DFT results

| Compound | Symmetry | Functional | Result | expt. |
|---|---|---|---|---|
| LiMn4O8 | P212121 | r2SCAN+U | volume 11 Å³ per atom | LiMn4O8 (P213): volume 10.42 Å³/atom (293 K, diffraction) |
| Cu2B2SeS3 | C2, #5 | r2SCAN shifted to the HSE06 gap | refractive index at long wavelengths 2.73; electronic permittivity 7.44; refractive index at 589 nm 2.89; birefringence at long wavelengths 0.073; birefringence at 589 nm 0.088; onset of direct absorption at 1 per μm 3.20 eV | - |
| Zr3Pd4 | R-3, #148 | DFT (r2SCAN) | elastic constant (C15) 6.0 GPa | - |
| Li2AgThCl8 | P-1 | r2SCAN+rVV10 | hole mass (at 3° from [1−10]) 2.2 m_e; hole mass (at 4° from [11−1]) 7.1 m_e | - |